First-principles data

tetragonal ZnPbP₂ (zinc lead phosphide) in I-42d, (001) biaxial strain, ε = +2% by PBEsol -> V/N 24 Å³ per atom
tetragonal CaCo₂Si₂ (calcium cobalt silicide) in I4/mmm by HSEsol -> V/N 14 Å³ per atom
L12 ZrAl3 in Pm-3m by LDA -> V/N 17 Å³ per atom; vs observed: ZrAl3 (I4/mmm): volume 17.34 Å³/atom (diffraction)
tetragonal intermetallic Pd₂PtCu in P4/mmm by r2SCAN -> V/N 14 Å³ per atom
3R-MoS₂ in R3m, uniaxial strain ε = +2% along [1-100] by GFN1-xTB (tight binding) (remark: doubtful: it relaxed to a cell whose proportions differ from the given one's by over 8%) -> V/N 18 Å³ per atom; vs observed: unstrained MoS2 (R3m): volume 17.61 Å³/atom (diffraction)
cubic intermetallic Mg₃Ga in Pm-3m by LDA -> V/N 19 Å³ per atom
RbCaSbI6 in P312 by MACE-MPA-0 (machine-learned potential) -> V/N 51 Å³ per atom
cubic BaSrIn₂O₆ (barium strontium indium oxide) in Fm-3m by MACE-MPA-0 (machine-learned potential) -> V/N 15 Å³ per atom
orthorhombic intermetallic TiCu₄Al in Cmmm by MS-PBEl -> V/N 13 Å³ per atom
HfZrGe2O8 in Cm, at 20 GPa by r2SCAN -> V/N 11 Å³ per atom
Y2Sc2CAs2 in I4/mmm by PET-OMAD-S (machine-learned potential) -> V/N 20 Å³ per atom
Cs2PbCl2At2 in I4/mmm, at 1.5 GPa by r2SCAN -> V/N 42 Å³ per atom
rhombohedral intermetallic SrMgIrGa in R3m by MACE-MPA-0 (machine-learned potential) -> V/N 24 Å³ per atom
tetragonal intermetallic HfIrCu₂ in P4/mmm by rev-vdW-DF2 -> V/N 15 Å³ per atom
Mo2Al in I4/mcm by rev-vdW-DF2 -> V/N 15 Å³ per atom
trigonal BaMg₂P₂O₈ in P-3 by r2SCAN -> V/N 15 Å³ per atom
monoclinic BaAg₂HfSe₂S₂ in C2 by PET-OMat-S+D3(BJ) (machine-learned potential) -> V/N 26 Å³ per atom
tetragonal BaAg₂Te₂ (barium silver telluride) in I4/mmm by r2SCAN -> V/N 29 Å³ per atom
ZrRuTe in F-43m, +2.4% uniaxial strain along [111] by r2SCAN -> V/N 21 Å³ per atom
orthorhombic ScIn₂AlN₄ (scandium indium aluminum nitride) in Cmmm, uniaxial strain ε = -1% along [001] by r2SCAN -> V/N 11 Å³ per atom
Ga2AlP2As in Imm2, +3% biaxial strain in the (010) plane by PET-OMAD-S (machine-learned potential) -> V/N 22 Å³ per atom
cubic Fe₃Ge (iron germanide) in Pm-3m, (001) biaxial strain, ε = -1.6% by BLYP -> V/N 13 Å³ per atom; vs observed: unstrained Fe3Ge (P63/mmc): volume 12.21 Å³/atom (diffraction)
orthorhombic intermetallic Ta₂PtPd in Cmmm, (001) biaxial strain, ε = +0.5% by HSE06 -> V/N 16 Å³ per atom
Na2ThBr6 in P-31m by HSE06+D3(BJ) -> V/N 31 Å³ per atom